HISS+SOC gives Ag2HgSiS4 (I-42m) a calculated minimum direct band gap of 2.329 eV and a hole effective mass mh* harmonically averaged over directions of 1.043 mₑ.
hybrid DFT (HSE06) predicts that AlScO3 (P21/m) has a calculated minimum direct band gap of 6.368 eV.
r²SCANh gives BN (P-6m2) (-3% uniaxial deformation along [1-100]) a calculated minimum direct band gap of 5.873 eV. Experiment gives BN (hexagonal layered, P63/mmc) a smallest direct gap of 6.36 eV (film, 300 K, photocurrent excitation spectroscopy).
PBE0-1/3 predicts that SnZnTe2 (P3m1) has a calculated minimum direct band gap of 1.680 eV.
DD-r²SCANH gives CsI2 (C2/m) (biaxial ε∥ = +2%, (100) plane) a calculated minimum direct band gap of 3.354 eV.
LC-ωPBE gives Zn6SnO8 (Fm-3m) a calculated minimum direct band gap of 8.143 eV.
revPBE0 gives GeSiC2 (P-6m2) (+1.5% uniaxial strain along [1-100], other dimensions held) a calculated minimum direct band gap of 3.054 eV.
DFT (r2SCAN) gives Bi2Se3 (P2_1/m) a calculated minimum direct band gap of 1.331 eV. When Bi2Se3 (tetradymite, R-3m) is measured, the band gap is 0.27 eV (298 K).